Simulation summary

When GaAl<sub>4</sub>N<sub>2</sub>P<sub>3</sub> [I-4m2] (ε<sub>biax</sub> = -3.6% in the (001) plane) is calculated with HLE17 (remark: doubtful: the gap is so narrow that the bands may be crossed or inverted), the theoretical energy gap is 0.11 eV.
When CdSbO<sub>2</sub>F [P2<sub>1</sub>/m] (ε<sub>biax</sub> = +1% in the (100) plane) is calculated with SevenNet-l3i5+D3(BJ) (machine-learned potential), the lowest zone-center optical phonon frequency (negative if imaginary) is -56.95 cm^-1.
When ScBN<sub>2</sub> [R3m] is calculated with TM (remark: doubtful), the electron band mass is 1.59 mₑ.
When Mg<sub>2</sub>Hg<sub>4</sub>Se<sub>5</sub>S [Cm] (ε<sub>biax</sub> = +1.5% in the (100) plane) is calculated with HSE06, the average volume per atom is 28.1 Å3/atom.
We ran r²SCAN on LaTi<sub>2</sub>Ni [P4/mmm] (in the LaSc<sub>2</sub>Ni lattice) and found that its DOS within ~0.2 eV of E<sub>F</sub> is 1.902 states/eV per atom, its average Fermi velocity is 1.875 10⁵ m/s, its direction-averaged Drude plasma frequency is 3.440 eV, its unscreened plasma energy in the basal plane is 3.642 eV, its free-carrier plasma energy in the c direction is 2.997 eV and its orientation-averaged ρλ product is 10.27 10⁻¹⁶ Ω m².
When MgZnHfO<sub>4</sub> [Imma] is calculated with r²SCAN (remark: doubtful: two programs disagree under PBEsol), the average κ<sub>L</sub> at 300 K is 12.07 W/(m K) and the average lattice thermal conductivity of the isotopically pure crystal at 300 K is 12.21 W/(m K).
We ran HSE06 on monoclinic HfMo<sub>2</sub>O<sub>8</sub> [C2/c] (+1.5% uniaxial deformation along [100]) and found that its average volume per atom is 13.0 Å3/atom.
When B2Al4N5P [P3m1] is calculated with GGA-PBEsol, the average volume per atom is 10.2 Å3/atom.
When In2AlBSb4 [Amm2] is calculated with LDA, the DOS within ~0.2 eV of E<sub>F</sub> is 0.060 states/eV per atom.
When Ta<sub>2</sub>PtPd [Cmmm] (ε<sub>biax</sub> = +1.5% in the (001) plane) is calculated with optB88-vdW, the average volume per atom is 16.7 Å3/atom.
We ran r²SCAN+rVV10 on GeBi<sub>4</sub>STe<sub>6</sub> [P-3m1] and found that its average volume per atom is 32.1 Å3/atom.
We ran LDA on Ti<sub>3</sub>Si<sub>2</sub> [P4/mbm] and found that its DOS within ~0.2 eV of E<sub>F</sub> is 0.841 states/eV per atom.
When In2BP3 [I-4m2] is calculated with GW (G0W0@PBE), the theoretical energy gap is 0.86 eV.
We ran HSE06+BSE on Ruddlesden–Popper Cs<sub>2</sub>CdCl<sub>4</sub> [I4/mmm] and found that its lowest direct exciton binding energy is 0.932 eV, its energy of the first bright exciton is 3.987 eV and its refractive index n at 589 nm with electron-hole interaction is 1.854.
When SrRuIrO<sub>6</sub> [P312] is calculated with r²SCAN (remark: doubtful; without LO-TO splitting), the highest-frequency Γ mode without LO–TO splitting is 658 cm^-1.
When GeSnTeSe [Cm] is calculated with GGA-PBEsol, the average volume per atom is 26.4 Å3/atom.
We ran PET-OMAD-S (machine-learned potential) on CdO [Pm-3n] and found that its average volume per atom is 19.9 Å3/atom. In experiments on CdO (Fm-3m), the volume is 12.95 Å³/atom (diffraction).
We ran r²SCAN on Mg<sub>3</sub>HfZr<sub>2</sub>Ni<sub>6</sub> [Immm] and found that its theoretical energy gap is 0.00 eV.
When RuIr<sub>7</sub> [Fm-3m] is calculated with GGA-PBEsol, the lowest zone-center optical phonon frequency (negative if imaginary) is 111.1 cm^-1.
We ran optB86b-vdW on Nb<sub>2</sub>WMo<sub>4</sub> [R3m] and found that its DOS within ~0.2 eV of E<sub>F</sub> is 0.486 states/eV per atom.
We ran r²SCAN+rVV10 on ordered Cd<sub>0.8</sub>Hg<sub>0.2</sub>Se [I-4m2] (remark: doubtful: it includes the strain energy of another functional's geometry) and found that its formation energy from the elements is -0.62 eV atom⁻¹.
When BC8 Si (ε<sub>biax</sub> = -1.6% in the (001) plane) is calculated with PET-MAD-S 1.6 (machine-learned potential), the total energy per atom referenced to zero strain is 5.665 meV per atom and the half-trace of the in-plane stress tensor (compression negative) is -3.168 GPa.
When Hg3AsClI2 [Pm] is calculated with r²SCAN+SOC, the formation energy from the elements is -0.44 eV atom⁻¹.
When Hf<sub>2</sub>SnGeO<sub>8</sub> [C222] is calculated with SevenNet-0+D3(BJ) (machine-learned potential), the bulk modulus is 167 GPa.
When CaPdAgSi<sub>2</sub> [I-4m2] is calculated with r²SCAN, the DOS within ~0.2 eV of E<sub>F</sub> is 0.405 states/eV per atom, the direction-averaged Drude plasma frequency is 5.452 eV, the unscreened plasma energy in the basal plane is 4.978 eV, the free-carrier plasma energy in the c direction is 6.293 eV, the orientation-averaged ρλ product is 12.00 10⁻¹⁶ Ω m² and the ρ<sub>0λ</sub> within the basal plane is 14.35 10⁻¹⁶ Ω m².
When Be2Ge2P3Sb [C2] is calculated with SCAN, the average volume per atom is 19.1 Å3/atom.
We ran HSE06 on PbN3Cl [P2_1/m] and found that its theoretical minimum direct band gap is 3.866 eV.
We ran GGA-PBEsol on MgZn<sub>4</sub>S<sub>3</sub>Se<sub>2</sub> [R3m] (+2.4% uniaxial deformation along [1-100]) and found that its lowest zone-center optical phonon frequency (negative if imaginary) is 37.86 cm^-1, its average high-frequency dielectric constant is 6.129 and its static refractive index n(0) averaged over directions is 2.476.
We ran r²SCAN on Ca<sub>2</sub>Ag [I4/mmm] and found that its ab-plane electron-phonon resistivity at 300 K is 13.31 μΩ-cm, its phonon resistivity ρ<sub>ph</sub> parallel to c at T = 300 K is 11.78 μΩ-cm, its λ is 0.251 and its mean free path l<sub>e</sub> of conduction electrons at 300 K is 11.97 nm.
When Cs2B2ZrO6 [R-3m] is calculated with GGA-PBEsol (remark: doubtful: it relaxed to a cell whose proportions differ from the given one's by over 8%), the lowest zone-center optical phonon frequency (negative if imaginary) is 69.78 cm^-1, the average high-frequency dielectric constant is 3.407, the static refractive index n(0) averaged over directions is 1.846 and the n<sub>e</sub> − n<sub>o</sub> is -0.188.
When SnGe<sub>2</sub>C [R3m] is calculated with GGA-PBEsol, the lowest zone-center optical phonon frequency (negative if imaginary) is 71.70 cm^-1.
When In<sub>2</sub>PbGeTe<sub>2</sub> [Cm] (ε<sub>biax</sub> = +3% in the (001) plane) is calculated with vdW-DF3-opt2, the average volume per atom is 36.2 Å3/atom.